Simulation summary

With the Bethe-Salpeter equation (on r2SCAN's bands), we obtain for KSbCl₄ (space group Ama2) an Eb^BSE (lowest singlet exciton) of 0.987 eV, an energy separation from S1 to the first bright excitonic state of 0.000 meV, a first bright exciton's total oscillator strength of 0.25 per nm³, a first bright exciton's oscillator strength in its most strongly absorbed polarisation of 0.8 per nm³ and an exciton singlet–triplet splitting of 710.4 meV. With linear response in r2SCAN, we obtain for RaAgO2 (space group P4/mmm) an electron-phonon coupling constant λ (r2SCAN) of 0.37. Calculations on TiReTc (space group P3m1) with r2SCAN, from the optical spectrum yield a plasma frequency of the conduction electrons of 4.51 eV. With r2SCAN+rVV10, we obtain for Th₃P₄ (space group I4̄3d) an atomic volume of 23.1 Å^3/atom. Experimentally, Th3P4 (I-43d) has a volume of 22.85 Å³/atom (diffraction). With DFT-r2SCAN, we obtain for Y₂Sc₃S₂ (space group I4/mmm) a formation enthalpy of -1.27 eV per atom. Calculations on AlTi₂O₅ (space group Cmcm) with DFT-r2SCAN yield a lowest of the three principal plasma energies of 0.84 eV, a fraction of incident solar radiation absorbed by a flat surface of 83 %, a negative of the ratio of the real to the imaginary part of the permittivity at 633 nm of 0.00, a power reflection coefficient at 633 nm of 7 %, a luminous transmittance in daylight (10 nm film) of 97 % and a polarised reflectance contrast ΔR at 633 nm of 4 points. With DFT-PBEsol, we obtain for Ti₂C (space group R3̄m) an electrical resistivity at 300 K of 24.0 μΩ-cm. With r2SCAN+rVV10, we obtain for PbICl3 (space group C2/m) a total magnetic moment per atom of 0.00 μ_B/atom.